Computed values

We ran MACE-MPA-0 (machine-learned potential) on SnBaO2Te (P4/mmm) and found that its E_form is -1.19 eV/atom.
We ran HSEsol on hafnium disulfide (P-3m1) (on the lattice of HfSe2) and found that its calculated VBM–CBM gap is 2.04 eV. Experimentally, unstrained HfS2 (P-3m1) has a band gap of 2.0 eV (indirect).
When ordered Hf0.5Ti0.5Si (R-3m) is calculated with PET-OMat-S (machine-learned potential), the V/N is 17.8 Å³/atom.
We ran MACE-MPA-0 (machine-learned potential) on Zn4MgS4Se (R3m) (+4.5% uniaxial strain along [0001]) and found that its energy relative to the unstrained structure is 13.47 meV atom⁻¹ and its stress along the uniaxial loading direction (positive for tension) is 4.470 GPa.
We ran DFT-LDA on antimony sulfide (Pnma) (+0.75% uniaxial strain along [010]) and found that its calculated VBM–CBM gap is 1.08 eV. Experimentally, unstrained Sb2S3 (antimonite, Pnma) has a band gap of 1.7 eV.
When Sr3PCl3 (Pm-3m) is calculated with PET-OMat-S (machine-learned potential), the shear modulus (VRH average) is 22.12 GPa, the Young's modulus (Voigt–Reuss–Hill average) is 54.58 GPa, the elastic modulus C11 is 81.46 GPa, the elastic modulus C12 is 10.50 GPa, the elastic modulus C44 is 15.97 GPa and the Voigt-Reuss-Hill Poisson ratio ν_VRH is 0.234.
When Pb3CdTe4 (Pm-3m) (+0.8% biaxial strain in the (001) plane) is calculated with PET-OMAD-S (machine-learned potential), the energy relative to the unstrained structure is 1.489 meV atom⁻¹ and the direction-averaged in-plane stress σ_ip (positive for tension) is 0.917 GPa.
We ran DFT (PBEsol) on α-germanium nitride (-2.25% uniaxial strain along [1-100], other dimensions held) (remark: doubtful) and found that its harmonic mean of the directional hole effective masses is 1.387 m_0 and its energy relative to the unstrained structure is 6.178 meV atom⁻¹.
When KGeAsCl2 (P-6m2) (at 4.5 GPa) is calculated with LAK, the V/N is 25.8 Å³/atom.
We ran DFT (PBEsol) on Ta2ScYO8 (P2) (-0.8% biaxial strain in the (001) plane) and found that its first-shell Ta bond distance (max.) is 2.176 angstrom and its out-of-plane strain ε_⊥ for the (001) orientation is 0.541 %.
When WSSe (Cm) is calculated with GFN1-xTB (tight binding) (remark: doubtful), the effective mass of electrons is 0.68 m_0.
When tin carbide (P3m1) (at 4.5 GPa) is calculated with DFT (PBE), the calculated minimum direct band gap is 0.877 eV.
We ran DFT-LDA on AlBNAs (R3m) (remark: doubtful: the gap is so narrow that the bands may be inverted) and found that its harmonic mean of the directional hole effective masses is 0.314 m_0.
We ran GW (G0W0 from PBE) on PtZrS4 (P2/m) (-3% uniaxial strain along [010]) and found that its calculated VBM–CBM gap is 1.21 eV.
When an isolated sheet of BO2N (-1% uniaxial strain in its plane, at right angles to a shortest lattice vector) is calculated with DFT (PBEsol), the in-plane lateral strain is 0.001 %.
When hcp aluminum is calculated with DFT (PBEsol), the V/N is 16.3 Å³/atom. Measurements on Al (Fm-3m) find a volume of 16.60 Å³/atom (diffraction).
When SnHfSe3Te (P3m1) is calculated with r2SCAN+rVV10, the density of states within about 0.2 eV of the Fermi energy is 0.099 states/eV per atom.
When VTa2O6 (P42/mnm) is calculated with PET-OMat-S (machine-learned potential), the V/N is 12.0 Å³/atom. In experiments on VTa2O6 (P42/mnm), the volume is 11.05 Å³/atom (diffraction).
We ran r2SCAN+D3(BJ) on tetragonal BiOBr (P4/nmm) (+1.5% uniaxial strain along [100]) and found that its lowest q = 0 optical phonon frequency ν_opt (minus sign if imaginary) is 55.49 cm⁻¹.
We ran WC on L10 NiCu (P4/mmm) (remark: doubtful) and found that its density of states within about 0.2 eV of the Fermi energy is 1.153 states/eV per atom.
When CsCl-type ZnAg is calculated with r2SCAN meta-GGA, the V/N is 15.5 Å³/atom. As measured, it has a volume of 15.72 Å³/atom (diffraction).
We ran PET-OMAD-S (machine-learned potential) on Ag3Ga4 (I4/mmm) and found that its elastic modulus C44 is 3.37 GPa, its Voigt-Reuss-Hill Poisson ratio ν_VRH is 0.454, its polycrystalline longitudinal elastic wave velocity v_l is 3.150 km/s, its v_t (polycrystal) is 0.918 km/s and its θ_D from elastic constants is 121.1 K.
When ZnAgTi2 (P4/mmm) is calculated with MACE-MPA-0 (machine-learned potential), the V/N is 16.5 Å³/atom.
When ReMoS2Se2 (P3m1) (at 3 GPa) is calculated with r2SCAN meta-GGA, the density of states within about 0.2 eV of the Fermi energy is 0.424 states/eV per atom.
When Zr2CN (P4/mmm) is calculated with DFT (PBEsol) (remark: without LO-TO splitting), the highest-frequency Γ mode without LO–TO splitting is 521 cm⁻¹.
When Sn2Pd3Ni3 (Pmm2) is calculated with MACE-MPA-0 (machine-learned potential), the lowest q = 0 optical phonon frequency ν_opt (minus sign if imaginary) is 88.47 cm⁻¹.
When K4ZnP2 (R-3m) is calculated with HSE06@PBE, the calculated minimum direct band gap is 1.686 eV.
We ran CHGNet 0.3.0 (machine-learned potential) on copper antimony ditelluride (R3m) (at 4 GPa) and found that its V/N is 25.7 Å³/atom.
We ran MACE-MPA-0 (machine-learned potential) on NbMo2WS8 (Imm2) (remark: doubtful: it includes the strain energy of another functional's geometry) and found that its E_form is -0.86 eV/atom.
We ran PBEsol+D3(BJ) on BiCdK (P4/nmm) and found that its calculated VBM–CBM gap is 0.00 eV.
We ran MACE-MPA-0 (machine-learned potential) on HfNb3WC5 (R3m) (+1% biaxial strain in the (0001) plane, other dimensions held) and found that its energy relative to the unstrained structure is 5.033 meV atom⁻¹ and its direction-averaged in-plane stress σ_ip (positive for tension) is 6.916 GPa.
When Zn3Cd3S5Se (P3m1) is calculated with DFT (PBE), the calculated VBM–CBM gap is 1.20 eV.